Calculated properties

[rigid-ion Morse (force field)] ZnSnO3 (R32), -1% biaxial strain in the (0001) plane: strain energy = 2.225 meV/atom, ⟨σ_∥⟩ (tension positive) = -3.257 GPa
[PBEsol] Cd7ZnS4Te4 (R3m), +3% uniaxial strain along [0001]: mean ε_trans = -0.942 %
[PET-OMAD-S (machine-learned potential)] OsO3 (Pm-3m): bulk modulus = 228 GPa
[PBE] orthorhombic CdGaInO4 (Imma, #74), -1.5% biaxial strain parallel to (100): d_max from Cd to its first coordination shell = 2.202 Å, perpendicular strain ε_⊥ along the (100) normal = 1.517 %
[LDA] ε-Ag3Sn (Pmmn, #59), +3% biaxial strain parallel to (010): density of electronic states g(E) within roughly 0.2 eV on either side of the Fermi level = 0.282 states/eV per atom
[r2SCAN] monoclinic CdMnSe2 (Pm, #6), +1% biaxial strain parallel to (100): average electron effective mass = 0.17 m_e
[PBE+D3(BJ)] HgO (P3221), +1.5% biaxial strain in the (0001) plane: perpendicular strain ε_⊥ along the (0001) normal = -1.044 %
[PBEsol] orthorhombic BiLi2NbO6 (Amm2, #38): mean atomic volume = 15.1 Å³/atom
[r2SCAN] 1T-hafnium(IV) sulfide: computed VBM–CBM gap = 0.95 eV; vs lab value: band gap = 2.02 eV (300 K, transmittance and thermoreflectance)
[LAK] tetragonal Ba2CdLa2O6 (I4/mmm, #139): density of electronic states g(E) within roughly 0.4 eV on either side of the Fermi level = 0.069 states/eV per atom
[PBE+D3(BJ)] hexagonal ordered InSe0.5S0.5 (P-6m2, #187), +0.8% biaxial strain parallel to (0001): computed VBM–CBM gap = 0.39 eV
[r²SCAN+rVV10] tetragonal O6RuSr2Zr (I4/m, #87), -4.5% biaxial strain parallel to (001): magnetic moment per atom = 0.20 μ_B/atom
[revPBE] orthorhombic LuNbSi2 (Pmc21, #26) (remark: doubtful: it includes the strain energy of another functional's geometry): E_f = -0.64 eV atom⁻¹
[r2SCAN] monoclinic ordered In0.5Ga0.5Te0.5Se0.5 (P2/m, #10), at a pressure of 1 GPa: mean atomic volume = 25.3 Å³/atom
[PET-OMAD-S (machine-learned potential)] ZnSiSb2 (R3m): Hill-averaged shear modulus G_H = 19.08 GPa, Hill-averaged Young's modulus = 51.01 GPa, elastic modulus C11 = 81.50 GPa, elastic modulus C12 = 48.79 GPa, elastic modulus C13 = 30.23 GPa, elastic modulus C33 = 88.15 GPa
[MACE-MPA-0+D3(BJ) (machine-learned potential)] rhombohedral InSbSe3 (R3m, #160), +1.5% biaxial strain parallel to (0001): lowest optical-branch frequency at the BZ center (negative for an imaginary mode) = 41.10 cm⁻¹
[SevenNet-0 (machine-learned potential)] tetragonal FeGe2La2Mo (P-4m2, #115) (remark: doubtful: it relaxed to a cell whose proportions differ from the given one's by over 8%): E_f = -0.53 eV atom⁻¹
[PET-OMAD-S (machine-learned potential)] cubic copper monofluoride (CuF) (Fm-3m, #225): mean atomic volume = 11.1 Å³/atom
[PBE] hexagonal lanthanum sesquioxide, -1% uniaxial deformation along [0001]: strain energy = 0.541 meV/atom, σ (uniaxial, tension positive) = -0.904 GPa
[r2SCAN] hexagonal tin monocarbide (SnC) (P63mc, #186), at a pressure of 12 GPa: computed VBM–CBM gap = 1.51 eV
[PBE] CdCl4Mn, 2D slab, uniaxial strain of -1% in the sheet plane, transverse to the shortest primitive vector (remark: doubtful): average electron effective mass = 1.83 m_e
[HSE06@PBE] rhombohedral ordered CdIn0.5Ga1.5O4 (R-3m, #166), under biaxial strain of +2.4% in the (0001) plane, other dimensions fixed: computed VBM–CBM gap = 2.64 eV
[r2SCAN] Cu3VSe2S2 (Cmm2), -1.2% biaxial strain in the (010) plane: average electron effective mass = 1.57 m_e
[LDA] monoclinic NbPtSe2Te2 (Pm, #6): computed VBM–CBM gap = 0.00 eV
[GFN1-xTB (tight binding)] Si2GeSn (Pmm2): lowest optical-branch frequency at the BZ center (negative for an imaginary mode) = 57.24 cm⁻¹
[GLLB-SC] AuCu2I3 (P3m1), -2.4% uniaxial strain along [11-20]: computed VBM–CBM gap = 1.36 eV
[PBE] willemite-II trisilicon tetranitride, -1% uniaxial deformation along [001] (remark: without LO-TO splitting): highest-frequency Γ mode without LO–TO splitting = 911 cm⁻¹; vs lab value: unstrained Si3N4 (beta, P63/m): highest zone-centre phonon = 1045 cm⁻¹ (ceramic, 300 K, micro-Raman)
[SevenNet-0+D3(BJ) (machine-learned potential)] trigonal tellurium (P3221, #154), -1% uniaxial deformation along [1-100] (remark: doubtful: this method may have relaxed the cell to another structure than the given one): mean atomic volume = 31.0 Å³/atom; vs lab value: unstrained Te (P3221): volume = 33.77 Å³/atom (diffraction)
[rigid-ion Morse (force field)] Mg2GeO4 (P-3m1): lowest optical-branch frequency at the BZ center (negative for an imaginary mode) = 47.65 cm⁻¹
[GFN1-xTB (tight binding)] orthorhombic ordered AlP0.75As0.25 (Amm2, #38) (remark: without LO-TO splitting): highest-frequency Γ mode without LO–TO splitting = 384 cm⁻¹
[PBE] 2H-Si0.5Ge0.5, -1.2% uniaxial deformation along [0001]: lattice constant a = 3.959 Å, c = 6.448 Å, calculated density = 3.822 g/cm3, mean distance to the closest neighbouring atom = 2.422 Å, min. Si–1NN distance = 2.422 Å, d_max from Si to its first coordination shell = 2.424 Å
[HSE06@PBE] cubic CaClF (F-43m, #216): computed minimum vertical band gap = 8.441 eV